Simulation summary

r²SCAN+rVV10 gives MnAu3In20Se32 in Fmm2 a volume of 28.2 Å³ per atom.

the study of a defect (r²SCAN, against HSE06's band edges) predicts that interstitial Al in CeNBr in P4/nmm has a defect's formation energy in mid-gap, under the growth that favours it of 1.95 eV and an interstitial's formation energy in mid-gap, from its element of -0.36 eV.

r²SCAN+rVV10 gives PdThTe₂ in P3m1 a shear modulus of 12 GPa and a Young's modulus of 32 GPa.

r²SCAN+rVV10 predicts that Au3Tl3P2 in R-3m (remark: with most of the surface rearranged) has an elongation of the equilibrium shape of 1, a flatness of the equilibrium shape of 1.67, a share of the equilibrium shape on its main form of face of 25 %, a mean surface energy of the equilibrium shape of 0.50 J/m², a formation energy of a 5 nm particle of 0.081 eV per atom and a sphericity of the equilibrium shape of 0.91.

r2SCAN gives Ti₆CoAs₂ in P-62m a largest atomic moment of 0.38 μB, a magnetisation of 0.00 T, a size of the spin polarisation at Fermi level of 0.00 % and a lead of parallel spins over the best other order of -4 meV per magnetic atom.

HSE06 predicts that Ca₁₆ON₈F₇ in P-1 has a volume of 15.3 Å³ per atom.

HSE06 gives Ba3La4O9 in Cc a calculated least direct gap of 5.09 eV.

HSEsol gives CaZnF₄ in I4₁/a a volume of 12.4 Å³ per atom. Measurements on it find a volume of 13.00 Å³/atom (diffraction).

r2SCAN predicts that the (10-10) surface plane of W₇Mo in R-3m has a surface energy of 3.65 J/m².

r2SCAN predicts that the (010) surface plane of AgPtAsS₂ in Cmc2₁ has a surface energy of 0.56 J/m².

r²SCAN+rVV10 gives the (100) surface of RbSnS4 in P21/c a surface energy of 0.42 J/m².

r2SCAN predicts that DyIr₂Si₂ in P4/nmm has a shear modulus of 71 GPa and a Young's modulus of 190 GPa.

r2SCAN predicts that Cd₄MnTe₅ in I-4 has a density of 5.50 g/cm³, an energy above competing phases of 2 meV/atom and a cohesive energy of 2.46 eV/atom.

r2SCAN predicts that the (010) surface of PtGe4 in Ccce has an adsorption energy of H by r2SCAN of -0.13 eV, an adsorption energy of O by r2SCAN of 0.15 eV and an adsorption energy of H less that of O by r2SCAN of -0.27 eV.

PBEsol against the same mixture relaxed again gives Ti₆NbRh₅ in Immm (compare: mixture) an energy in PBEsol above the mixture of its competing phases of -32 meV per atom.

HSE06 predicts that Ag3VO4 in C2/c has a calculated least direct gap of 2.45 eV and a calculated band gap with spin-orbit coupling of 2.03 eV.

r2SCAN predicts that Hf₃B₃C in Cmcm has a volume of 11.6 Å³ per atom.

r2SCAN gives Fe₆CoIn in P4/mmm a net moment of 2.24 μB per atom.

r2SCAN predicts that Lu2Fe2Ge2C in C2/m has an energy of formation of -0.55 eV per atom.

DD-r²SCANH with spin-orbit coupling predicts that Zn₂SnGeN₄ in Pmn2₁ has an excess of the least direct gap over the band gap by DD-r2SCANH of 0.00 eV.

HSEsol predicts that Sr24Hf3ReO32 in Pm-3m has a density of 5.52 g/cm³ and an energy above competing phases of 25 meV/atom.

r2SCAN gives BaPtAs2 in Cmcm a density of 7.51 g/cm³, an energy above competing phases of 20 meV/atom and a cohesive energy of 4.34 eV/atom.

r2SCAN predicts that LaCoAl3Si in Pmma has an elongation of the equilibrium shape of 1.02, a flatness of the equilibrium shape of 1.2, a share of the equilibrium shape on its main form of face of 31 %, a mean surface energy of the equilibrium shape of 1.108 J/m², a formation energy of a 5 nm particle of -0.287 eV per atom and a sphericity of the equilibrium shape of 0.94.

G0W0 from r²SCAN (with r²SCAN's spin-orbit coupling added) gives Ag₂CdSiTe₂Se₂ in P1 a calculated least direct gap by G0W0 with spin-orbit coupling of 1.92 eV and a calculated excess of the least direct gap over the band gap by G0W0 with spin-orbit coupling of 0.00 eV.